Calculated properties

Compound & Symmetry & System & Method & Result & experiment \\
\hline
Ni₂AgTe₄ & Fd-3m, #227 & - & PET-OMat-S (machine-learned potential) & ΔE_f -0.16 eV atom⁻¹ & - \\
ZrTa₂W₃C₆ & Cm, #8 & -0.8% uniaxial strain along [010] & PET-OMat-S (machine-learned potential) & E(ε) − E(0) 0.795 meV atom⁻¹; uniaxial stress σ (positive in tension) -3.007 GPa & - \\
W₃SeO₁₂ & Pmm2, #25 & - & HSE06@PBE & theoretical electronic band gap 2.16 eV & - \\
manganese telluride & P6₃/mmc, #194 & +1.5% biaxial strain in the (11-20) plane & DFT (r2SCAN) & net spin moment 0.00 μB per atom & - \\
GeSi₃O₈ & P3, #143 & -2% biaxial strain in the (11-20) plane & PBE0@PBE & theoretical direct band gap 7.508 eV & - \\
HfO2 & P42/nmc & +0.75% biaxial strain in the (001) plane & PET-OMAD-S (machine-learned potential) & volume 11.0 A^3/atom & unstrained HfO2 (P21/c): volume 11.53 Å³/atom (diffraction) \\
TaReS₂Se₂ & P-6m2, #187 & - & DFT (LDA) & electronic DOS in a window of about ±0.2 eV centered on the Fermi energy 0.764 states/eV per atom & - \\
PdNi₇Ge₇Si & Pm, #6 & -1.6% biaxial strain in the (001) plane & SevenNet-l3i5 (machine-learned potential) & E(ε) − E(0) 2.809 meV atom⁻¹; mean in-plane stress σ_∥ (positive = tensile) -2.036 GPa & - \\
Mg₂ZrSnO₆ & Fm-3m, #225 & - & B3LYP & theoretical electronic band gap 2.69 eV & - \\
MnCoPt₆ & P4/mmm, #123 & +6.75% shear strain between [001] and [100] & DFT-PBEsol & mean nearest-neighbour (NN) spacing 2.628 angstrom; minimum distance from Pt to its nearest neighbors 2.622 angstrom; maximum distance from Pt to its first-shell neighbors 2.844 angstrom & - \\
SnGeSSe & Pm, #6 & -1% biaxial strain in the (001) plane & DFT-PBEsol & directionally averaged hole effective mass (harmonic mean) 0.423 m_e & - \\
LuYIn₂O₆ & Imm2, #44 & - & DFT (r2SCAN) & volume 13.2 A^3/atom & - \\